- monoclinic TaBiBa₂O₆: GGA-PBE mean atomic volume 16 A^3/atom
- tungsten zirconium silicide (WZrSi₂) in Pmc2₁, orthorhombic: GGA-PBE formation energy from the elements -0.4 eV/atom
- AlB2-type NbB₂: rSCAN mean atomic volume 9 A^3/atom
- Fe₄GeSi₃ in R3, rhombohedral, +2% biaxial strain parallel to (0001): GGA-PBEsol a 6.403 Å, c lattice constant 7.664 Å, ρ_calc 6.961 g/cm³, average nearest-neighbor distance 2.294 Å, distance from germanium to the closest atom in its first coordination shell 2.296 Å, maximum distance from Ge to its first-shell neighbors 2.816 Å
- SnSiO₄ in Cmmm, orthorhombic, +3% (001) biaxial strain, out-of-plane dimension fixed: rigid-ion Morse (force field) (remark: without LO-TO splitting) maximum zone-center phonon frequency (no LO-TO splitting) 855 1/cm
- Ge₅SSeTe₃ in Cm, monoclinic, uniaxial strain ε = +3% along [010]: GGA-PBE maximum distance from Se to its first-shell neighbors 2.730 Å, avg. transverse strain ε_T -0.907 %
- 2H delafossite InCuO₂: PET-OMat-S (machine-learned potential) mean atomic volume 14 A^3/atom; vs observed: InCuO2 (R-3m): volume = 13.60 Å³/atom (diffraction)
- intermetallic HfZrTi₂W₈ in P3m1, trigonal, +1.2% biaxial strain parallel to (0001): PET-MAD-S 1.6 (machine-learned potential) mean atomic volume 18 A^3/atom
- TiS2 in P-3m1: optB88-vdW (remark: without LO-TO splitting) maximum zone-center phonon frequency (no LO-TO splitting) 362 1/cm
- scandium indium nitride (ScInN₂) in I4₁/amd, tetragonal: SevenNet-0+D3(BJ) (machine-learned potential) (remark: without LO-TO splitting) maximum zone-center phonon frequency (no LO-TO splitting) 460 1/cm
- Cd4ZnTe5 in Imm2, -3% biaxial strain in the (001) plane: GGA-PBE strain energy 8.994 meV atom⁻¹, mean in-plane normal stress in the tension-positive convention -1.383 GPa
- HfZr3O8 in P-4m2, +1.6% uniaxial strain along [110]: GGA-PBE calculated minimum direct energy gap 4.061 eV
- Ti₂NP in R3̄m, rhombohedral: GGA-PBE formation energy from the elements -1.3 eV/atom
- copper tin aluminum sulfide (CuSnAl₂S₅) in P3m1, trigonal: GGA-PBE density of electronic states g(E) within roughly 0.2 eV on either side of the Fermi level 0.318 states/eV per atom
- barium strontium titanium oxide (BaSrTi₂O₆) in P4mm, tetragonal: GW (G₀W₀@PBE) calculated minimum direct energy gap 3.920 eV; vs observed: BaSrTi2O6 (alloy, Pm-3m): smallest direct gap = 3.96 eV (film, optical transmittance)
- intermetallic PtNiCo₂ in P4mm, tetragonal: GGA-PBE formation energy from the elements 0.0 eV/atom